{"formula": "BaRhO6Br", "sg": "P312", "xc": "r²SCAN", "remark": "doubtful: two programs disagree under PBEsol", "directional harmonic mean hole mass ⟨1/mh*⟩⁻¹ [mₑ]": 2.155}
{"formula": "BeZn4Te5", "sg": "I-4", "xc": "v2-sregTM", "directional harmonic mean hole mass ⟨1/mh*⟩⁻¹ [mₑ]": 0.258}
{"formula": "Zn2AlNS2", "sg": "Cmc21", "xc": "PBEsol", "directional harmonic mean hole mass ⟨1/mh*⟩⁻¹ [mₑ]": 0.539}
{"formula": "TaF3Br", "sg": "C2/m", "xc": "TASK", "remark": "doubtful", "directional harmonic mean hole mass ⟨1/mh*⟩⁻¹ [mₑ]": 2.236}
{"formula": "YGeTaO6", "sg": "P42nm", "xc": "r²SCAN", "directional harmonic mean hole mass ⟨1/mh*⟩⁻¹ [mₑ]": 2.368, "Voigt–Reuss–Hill shear modulus [GPa]": 98.57, "VRH Young's modulus [GPa]": 256.1, "elastic stiffness constant C11 [GPa]": 285.1, "elastic stiffness constant C12 [GPa]": 180.3}
{"formula": "ZnSc4As4S", "sg": "R3m", "case": "-1% uniaxial strain along [11-20]", "xc": "r²SCAN", "directional harmonic mean hole mass ⟨1/mh*⟩⁻¹ [mₑ]": 1.945, "energy difference ΔE with respect to the unstrained lattice [meV per atom]": 0.334, "longitudinal stress in uniaxial tension (+) or compression (−) [GPa]": -0.363}
{"formula": "Ba2PbTiO6", "sg": "Fm-3m", "case": "+3% biaxial strain in the (001) plane, other dimensions held", "xc": "vdW-DF-C09", "directional harmonic mean hole mass ⟨1/mh*⟩⁻¹ [mₑ]": 1.289, "energy difference ΔE with respect to the unstrained lattice [meV per atom]": 25.02, "average of the two in-plane principal stresses (tension taken as positive) [GPa]": 8.682}
{"formula": "Na4AuI2Cl", "sg": "P-1", "xc": "PBEsol+D3", "directional harmonic mean hole mass ⟨1/mh*⟩⁻¹ [mₑ]": 0.916}
{"formula": "BeCd5S4Te2", "sg": "P3m1", "xc": "r²SCAN", "remark": "doubtful: the gap is so narrow that the bands may be inverted", "directional harmonic mean hole mass ⟨1/mh*⟩⁻¹ [mₑ]": 0.292}
{"formula": "Bi2O2Se", "sg": "I4/mmm", "xc": "LDA", "directional harmonic mean hole mass ⟨1/mh*⟩⁻¹ [mₑ]": 0.465, "measured": "hole mass = 2.41 m_e (single crystal, longitudinal, ARPES)"}
{"formula": "C4H6I2N2Zn", "sg": "Cmcm", "case": "at 4 GPa", "xc": "MS1", "remark": "doubtful", "directional harmonic mean hole mass ⟨1/mh*⟩⁻¹ [mₑ]": 0.712}
{"formula": "Ti3Pt2NiSi3", "sg": "P3m1", "xc": "WC", "directional harmonic mean hole mass ⟨1/mh*⟩⁻¹ [mₑ]": 1.840}
{"formula": "Cs2CoSeSF", "sg": "Cm", "case": "+2% uniaxial strain along [11-20], other dimensions held", "xc": "PBEsol", "remark": "doubtful", "directional harmonic mean hole mass ⟨1/mh*⟩⁻¹ [mₑ]": 2.751}
{"formula": "PbNa2GeO4", "sg": "I222", "xc": "r²SCAN", "directional harmonic mean hole mass ⟨1/mh*⟩⁻¹ [mₑ]": 1.272}
{"formula": "HCl", "sg": "Pnma", "xc": "rev-vdW-DF2", "directional harmonic mean hole mass ⟨1/mh*⟩⁻¹ [mₑ]": 1.566}
{"formula": "In2HfBr2I4", "sg": "C2/m", "xc": "PBEsol", "directional harmonic mean hole mass ⟨1/mh*⟩⁻¹ [mₑ]": 0.596}
{"formula": "Na2Sb2SeS3", "sg": "R-3m", "xc": "PBEsol", "remark": "doubtful", "directional harmonic mean hole mass ⟨1/mh*⟩⁻¹ [mₑ]": 0.962}
{"formula": "delafossite AgGaO2", "sg": "R-3m", "case": "+2.25% biaxial strain in the (0001) plane, other dimensions held", "xc": "HSE06", "remark": "doubtful", "directional harmonic mean hole mass ⟨1/mh*⟩⁻¹ [mₑ]": 1.045}
{"formula": "InGa3Al3As7", "sg": "R3m", "case": "-0.75% biaxial strain in the (0001) plane", "xc": "PBEsol", "directional harmonic mean hole mass ⟨1/mh*⟩⁻¹ [mₑ]": 0.169, "energy difference ΔE with respect to the unstrained lattice [meV per atom]": 1.251, "average of the two in-plane principal stresses (tension taken as positive) [GPa]": -1.150}
{"formula": "stibnite Sb2S3", "sg": "Pnma", "case": "+2.25% shear strain between [001] and [010]", "xc": "LDA", "directional harmonic mean hole mass ⟨1/mh*⟩⁻¹ [mₑ]": 0.980}
{"formula": "Bi2Si3O9", "sg": "P63/m", "xc": "r²SCAN", "directional harmonic mean hole mass ⟨1/mh*⟩⁻¹ [mₑ]": 1.967}
{"formula": "Ag3CuS2", "sg": "I41/a", "case": "+1.6% biaxial strain in the (001) plane, other dimensions held", "xc": "r²SCAN", "remark": "doubtful", "directional harmonic mean hole mass ⟨1/mh*⟩⁻¹ [mₑ]": 0.735}
{"formula": "Pb3P2Se6", "sg": "P-3", "case": "+2% uniaxial strain along [1-100]", "xc": "r²SCAN", "directional harmonic mean hole mass ⟨1/mh*⟩⁻¹ [mₑ]": 0.323, "energy difference ΔE with respect to the unstrained lattice [meV per atom]": 0.826, "longitudinal stress in uniaxial tension (+) or compression (−) [GPa]": 0.479}
{"formula": "BiTlF6", "sg": "R-3", "xc": "TM", "directional harmonic mean hole mass ⟨1/mh*⟩⁻¹ [mₑ]": 1.344}
{"formula": "keatite (SiO2)", "case": "-1.5% uniaxial strain along [001]", "xc": "r²SCAN", "remark": "doubtful", "directional harmonic mean hole mass ⟨1/mh*⟩⁻¹ [mₑ]": 3.556}
{"formula": "GeS2", "sg": "I-42d", "case": "-1% biaxial strain in the (100) plane", "xc": "GLLB-SC", "directional harmonic mean hole mass ⟨1/mh*⟩⁻¹ [mₑ]": 0.731}
{"formula": "Y4SSe5", "sg": "C2/m", "xc": "r²SCAN", "directional harmonic mean hole mass ⟨1/mh*⟩⁻¹ [mₑ]": 0.634}
{"formula": "Cl", "sg": "Cmce", "case": "at 3 GPa", "xc": "r2SCAN+D3(BJ)", "remark": "doubtful", "directional harmonic mean hole mass ⟨1/mh*⟩⁻¹ [mₑ]": 3.070}
{"formula": "monoclinic ZrO2", "case": "+3% shear strain between [010] and [100]", "xc": "LDA", "remark": "doubtful", "directional harmonic mean hole mass ⟨1/mh*⟩⁻¹ [mₑ]": 2.627}
{"formula": "Sb2WO6", "sg": "C2/m", "xc": "PBEsol", "directional harmonic mean hole mass ⟨1/mh*⟩⁻¹ [mₑ]": 2.564}
{"formula": "CaSbO3", "sg": "C2/m", "xc": "PBEsol", "directional harmonic mean hole mass ⟨1/mh*⟩⁻¹ [mₑ]": 1.041, "Voigt–Reuss–Hill shear modulus [GPa]": 51.56, "VRH Young's modulus [GPa]": 137.8, "νH": 0.337, "polycrystalline P-wave velocity [km/s]": 6.368}
{"formula": "KTlIn2Cl4", "sg": "P2/m", "xc": "r²SCAN", "remark": "doubtful", "directional harmonic mean hole mass ⟨1/mh*⟩⁻¹ [mₑ]": 0.420}